orthorhombic distrontium cuprate (Sr2CuO3) [Immm] by DFT-PBEsol -> volume 14 Å³/atom [lab value: volume = 14.54 Å³/atom (diffraction)]
tetragonal HfSnO4 [I41md], neutral Hf_Sn center, 24-atom supercell, elemental reference states by DFT-PBE (remark: doubtful: it includes the strain energy of another functional's geometry) -> formation energy -5.5 eV
Ge3SiO8 [Cmmm], Sb substituting for Ge (site 2 of 2), 1 in 6 by DFT-PBEsol -> lattice constant a 6.306 Å, lattice constant b 6.269 Å, lattice constant c 5.818 Å, mean distance from the doped site to its 6 nearest neighbours 2.031 Å, change in volume per atom 5.463 %
orthorhombic ordered PtGe0.5Si0.5 [Pmma] by DFT-PBEsol -> lattice constant a 4.904 Å, lattice constant b 4.905 Å, lattice constant c 5.003 Å, density 13.55 g/cm³, mean distance to the nearest neighbour 2.481 Å, shortest distance between two atoms 2.477 Å
SrAl4 [I4/mmm], (100) surface, 4.4 Å film by PBE+D3 (remark: doubtful: it includes the strain energy of another functional's geometry) -> surface energy 1.0 J/m2
TiV3Al2C2 [P3m1] by DFT-PBEsol -> volume 12 Å³/atom
CuPt-ordered In0.5Ga0.5Sb [R3m], (11-20) face, d_slab = 4.5 Å by DFT-PBE -> surface energy 0.3 J/m2
Mg2ZnS3 [Immm], neutral Zn-on-S antisite (site 2 of 2), 30-atom cell, from the pure elements by PET-OMAD-S (machine-learned potential) -> formation energy 4.4 eV